Simulation summary

Task: estimate the HISS+SOC result for W₂B in I4/mcm, tetragonal (at 3 GPa).
Answer: mean atomic volume 12.0 Å³ per atom
Experimentally, W2B (I4/mcm) at ambient pressure has a volume of 12.26 Å³/atom (diffraction).

Q: What does r2SCAN meta-GGA give for LaBaP₂O₈ in P3̄m1, trigonal?
A: The mean atomic volume is 17.1 Å³ per atom.

Q: What does DFT (PBEsol) give for NaLa2TaO6 in P21/c (+1.6% biaxial strain in the (100) plane)?
A: The mean atomic volume is 14.0 Å³ per atom.

Task: estimate the DFT (PBEsol) result for SnHfGe₂O₈ in C2/m, monoclinic.
Answer: mean atomic volume 10.9 Å³ per atom

Q: What does DFT-LDA give for GeTe3 in P4/mmm?
A: The mean atomic volume is 28.1 Å³ per atom.

Task: estimate the r2SCAN meta-GGA result for ordered Ag₂Zn₀.₅Cd₀.₅O₄ in F4̄3m, cubic.
Answer: mean atomic volume 13.1 Å³ per atom

Q: What does DFT (PBEsol) give for ordered Cd₀.₈Hg₀.₂O in I4/m, tetragonal?
A: The mean atomic volume is 13.3 Å³ per atom.

Task: estimate the DFT (PBEsol) result for Ru4SiGe in Pmn21.
Answer: mean atomic volume 13.2 Å³ per atom

Q: What does OFR2 give for Ru (under uniaxial strain of -1.5% in the [112̄0] direction)?
A: The mean atomic volume is 13.3 Å³ per atom.
As measured, unstrained Ru (P63/mmc) has a volume of 13.57 Å³/atom (diffraction).

Task: estimate the DFT (PBEsol) result for MnP-type NiSi in Pnma, orthorhombic.
Answer: mean atomic volume 11.8 Å³ per atom
When it is measured, the volume is 12.15 Å³/atom (diffraction).

Task: estimate the r2SCAN+SOC result for Cu₂Pt₃ in R3̄m, rhombohedral.
Answer: mean atomic volume 14.0 Å³ per atom

Task: estimate the PET-OMAD-S+D3(BJ) (machine-learned potential) result for C18H14N2S4 in P21/c.
Answer: mean atomic volume 10.6 Å³ per atom
Experiment gives it a volume of 11.28 Å³/atom (295 K, diffraction).

Task: estimate the rev-vdW-DF2 result for SNF₃ in Pnma, orthorhombic (at 4 GPa) (remark: doubtful: two programs disagree under rev-vdW-DF2).
Answer: mean atomic volume 12.5 Å³ per atom

Task: estimate the PET-OMat-S (machine-learned potential) result for Sc6AlN7 in I4/mmm.
Answer: mean atomic volume 11.2 Å³ per atom

Task: estimate the r2SCAN meta-GGA result for Cu₄Pd₅ in I4/mmm, tetragonal ((100) in-plane biaxial strain of -1%).
Answer: mean atomic volume 13.4 Å³ per atom

Q: What does PET-OMat-S (machine-learned potential) give for RhBO₃ in R3̄c, rhombohedral?
A: The mean atomic volume is 9.2 Å³ per atom.

Task: estimate the DFT (PBEsol) result for NbTi₂MoN₄ in R3m, rhombohedral.
Answer: mean atomic volume 9.7 Å³ per atom

Task: estimate the r2SCAN meta-GGA result for BiSc₄Se₃ in Fmmm, orthorhombic.
Answer: mean atomic volume 22.2 Å³ per atom

Q: What does SCAN+rVV10 give for hexagonal close-packed Rh?
A: The mean atomic volume is 13.5 Å³ per atom.
In experiments on Rh (Fm-3m), the volume is 13.75 Å³/atom (diffraction).

Q: What does SevenNet-l3i5 (machine-learned potential) give for L1₁-ordered CuPt?
A: The mean atomic volume is 14.0 Å³ per atom.

Task: estimate the HSE06+D3 result for C₁₄H₂₄Si₂ in C2/m, monoclinic.
Answer: mean atomic volume 9.8 Å³ per atom
In the lab, C14H24Si2 (C2/m) shows a volume of 10.27 Å³/atom (173 K, diffraction).

Q: What does DFT-LDA give for NaHS in P2₁/m, monoclinic?
A: The mean atomic volume is 15.5 Å³ per atom.

Q: What does OFR2 give for Sc₄CAs₂ in I4/mmm, tetragonal?
A: The mean atomic volume is 18.4 Å³ per atom.

Q: What does MACE-MPA-0 (machine-learned potential) give for CdHgS2 in Pna21?
A: The mean atomic volume is 26.7 Å³ per atom.

Task: estimate the DFT-LDA result for PtAg₂F₆ in P3̄m1, trigonal.
Answer: mean atomic volume 11.7 Å³ per atom

Q: What does DFT (PBEsol) give for Al₇Cu₄Co in Cmm2, orthorhombic (at 4 GPa)?
A: The mean atomic volume is 13.3 Å³ per atom.

Q: What does r2SCAN meta-GGA give for Ni₂PdCo₇ in P3m1, trigonal?
A: The mean atomic volume is 11.2 Å³ per atom.

Q: What does HSE06 hybrid DFT give for Nb₃TiB₂Sn₂ in P3m1, trigonal?
A: The mean atomic volume is 16.1 Å³ per atom.

Task: estimate the EAM (force field) result for AuPt in Pm3̄m, cubic.
Answer: mean atomic volume 16.3 Å³ per atom

Q: What does r2SCAN meta-GGA give for L10 RhV (at 3 GPa)?
A: The mean atomic volume is 13.2 Å³ per atom.
In the lab, RhV (P4/mmm) at ambient pressure shows a volume of 13.58 Å³/atom (diffraction).

Q: What does DFT (PBEsol) give for ordered LiTa₀.₅Nb₀.₅O₃ in Imm2, orthorhombic?
A: The mean atomic volume is 12.3 Å³ per atom.

Task: estimate the r2SCAN meta-GGA result for MgCd₂S₂Se in Imm2, orthorhombic.
Answer: mean atomic volume 25.6 Å³ per atom